Formula & Space group & System & Functional & Remark & Volume [Å³ per atom] & lab value \\
\hline
Ti2Nb4Ni9 & P-1 & - & MACE-MPA-0 (machine-learned potential) & - & 13.5 & - \\
tetragonal Rh-Pt compound RhPt5 & P4/mmm, #123 & +3% equibiaxial strain in (001) & GGA-PBEsol & - & 15.1 & - \\
NiAg3 & P63/mmc & - & EAM (force field) & - & 15.9 & - \\
monoclinic lanthanum gold aluminum oxide (LaAu2AlO4) & C2/m, #12 & - & r²SCAN & - & 14.9 & - \\
orthorhombic S & Pnnm, #58 & +0.8% equibiaxial strain in (010) & r²SCAN+D3(BJ) & - & 25.9 & unstrained S (Pnnm): volume = 26.05 Å³/atom (diffraction) \\
tetragonal Pt-Hg-In compound Pt3HgIn2 & P4/mmm, #123 & +3% equibiaxial strain in (001) & BEEF-vdW & doubtful: it relaxed to a cell whose proportions differ from the given one's by over 8% & 18.7 & - \\
PtPdCo3 & Imm2 & - & GGA-PBEsol & - & 12.4 & - \\
monoclinic ordered Y2Ga0.5Sc0.5N3 & C2/m, #12 & - & r²SCAN & - & 13.4 & - \\